Computed values

At the r2SCAN0 level, zinc aluminate spinel shows an ε<sub>inf</sub> of 3.02.
At the DFT-HSE06 level, vysotskite (palladium sulfide) (#84) shows an a-axis length of 6.444 Å and a length of lattice vector c of 6.617 Å. As measured, it has a = 6.43, c = 6.63 Å (tetragonal).
According to revPBE+D3, wurtzite-derived beryllium silicon nitride has an isotropic shear modulus of 180 GPa, an isotropic Young's modulus of 430 GPa, a ν<sub>iso</sub> of 0.194, a C11 of 514 GPa, a C12 of 130 GPa and a C13 of 81.0 GPa.
According to r2SCAN0, LiSrBO<sub>3</sub> (#14) has an E<sub>form</sub> of -2.89 eV/atom.
At the RPBE level, orthorhombic tungsten ditelluride (remark: it relaxed far from the starting structure) shows an a-axis length of 3.537 Å, a b of 6.363 Å and a length of lattice vector c of 19.254 Å. Experimentally, it has a = 3.477, b = 6.249, c = 14.018 Å (single crystal, 113 K, single-crystal X-ray diffraction, on the paper's own axes).
At the rev-vdW-DF2 level, ScCu<sub>2</sub> (#139) shows an E<sub>form</sub> of -0.29 eV/atom.
According to r2SCAN+rVV10, C15 LaRu2 (Fd-3m) has an a-axis length of 7.648 Å. In experiments on it, a = 7.71 Å (diffraction).
At the G0W0@r2SCAN level, TlInP<sub>2</sub>Se<sub>6</sub> (#2) (r2SCAN+rVV10 optimized structure) shows a calculated band gap of 2.50 eV.
According to RPBE, δ-NaAsSe<sub>2</sub> has an E<sub>form</sub> of -0.52 eV/atom.
At the DFT (LDA) level, CaMn2O4 (Pbcm) shows a longitudinal sound velocity of 6.87 km s⁻¹, a v<sub>T</sub> of 3.90 km s⁻¹ and a Debye temperature T<sub>D</sub> of 593 K.
According to revPBE+D3, hcp Co (P63/mmc) has a Co spin magnetic moment m<sub>s</sub> of 1.67 Bohr magnetons. In experiments on Co (P63/mmc), the ordered moment is 1.71 μB (powder, for Co).
At the DFT-HSE06 level, β-RuP4 (P-1) shows a calculated band gap of 1.96 eV. When it is measured, the band gap is 0.64 eV (h, triclinic, powder, 400 to 550 K, thermal gap, twice the resistivity activation energy, resistivity vs temperature).
At the DFT-HSE06 level, cubic vacancy-ordered double perovskite rubidium hexaiodotellurate shows an a-axis length of 11.846 Å.
According to MS2, bcc cesium has an a-axis length of 6.225 Å. In experiments on Cs (Im-3m), a = 6.045 Å (bcc, probably low temperature).
According to rev-vdW-DF2, boron carbide (#8) has an a-axis length of 8.764 Å, a b of 5.599 Å, a length of lattice vector c of 5.047 Å and a ∠(a, c) of 118.78 deg.
According to revPBE+D3, alpha-sodium thioantimonate has a V/N of 21.5 Å^3/atom. When it is measured, the volume is 23.39 Å³/atom (diffraction).
At the OFR2 level, cubic mercuric fluoride shows an a-axis length of 5.530 Å. Measurements on HgF2 (Fm-3m) find a = 5.54 Å (fluorite type).
According to DFT-PBEsol, cementite (iron carbide) (#62) has a V/N of 9.0 Å^3/atom. Measurements on Fe3C (Pnma) find a volume of 9.70 Å³/atom (300 K, diffraction).
At the r2SCANh level, pyrite-type osmium disulfide shows an a-axis length of 5.620 Å. In experiments on it, a = 5.62 Å.
According to DFT-HSE06, RbPb<sub>2</sub>Cl<sub>5</sub> (#14) has a calculated band gap of 4.64 eV. In experiments on it, the band gap is 4.83 eV (monoclinic).
According to r2SCAN+D4, ZnCr<sub>2</sub>Se<sub>4</sub> (#227) has an a-axis length of 10.491 Å. Experimentally, ZnCr2Se4 (Fd-3m) has a = 10.44 Å (spinel).
According to optB88-vdW, gadolinium aluminate perovskite (#62) has a V/N of 10.5 Å^3/atom. In the lab, it shows a volume of 10.38 Å³/atom (295 K, diffraction).
According to r2SCANh, chalcopyrite CuGaS2 (I-42d) has a calculated smallest direct gap of 2.03 eV. In the lab, CuGaS2 (I-42d) shows a band gap of 2.5 eV (chalcopyrite, 298 K).
According to r2SCAN+D4, skutterudite iridium triarsenide has a V/N of 19.1 Å^3/atom. Experimentally, it has a volume of 18.97 Å³/atom (diffraction).
At the LAK level, spinel manganese thiochromite shows an E<sub>form</sub> of -1.17 eV/atom.
At the r2SCAN0 level, CsTa₃O₆(SeO₃)₂ (P3̄m1, trigonal) (at the r2SCAN geometry) shows a calculated band gap of 5.26 eV.
At the HSEsol level, orthorhombic perovskite sodium magnesium fluoride shows a bulk modulus of 78 GPa. Measurements on it find a bulk modulus of 75.7 GPa (orthorhombic perovskite, 298 K, adiabatic, isotropic average).
According to BLYP, cerium tritelluride (#63) (remark: it relaxed far from the starting structure) has an E<sub>form</sub> of -0.97 eV/atom.
According to revPBE+D3, rhombohedral bismuth triiodide has an E<sub>form</sub> of -0.45 eV/atom. When it is measured, the formation enthalpy is -36 kcal/mol, or -0.39 eV/atom (AsI3 type, 298 K).
At the LAK level, perovskite europium titanate (#221) shows a C33 of 350 GPa, a C44 of 108 GPa and a C66 of 108 GPa. In experiments on it, the C44 is 116.3 GPa (cubic perovskite, single crystal, 288 K, resonant ultrasound spectroscopy).
According to revPBE+D3, CsSnI3 (Pnma) (remark: it relaxed far from the starting structure) has an E<sub>form</sub> of -0.94 eV/atom.
According to PBE0, Li<sub>2</sub>MoO<sub>3</sub>(TeO<sub>3</sub>) (#14) has a V/N of 12.3 Å^3/atom. Experiment gives it a volume of 12.17 Å³/atom (293 K, diffraction).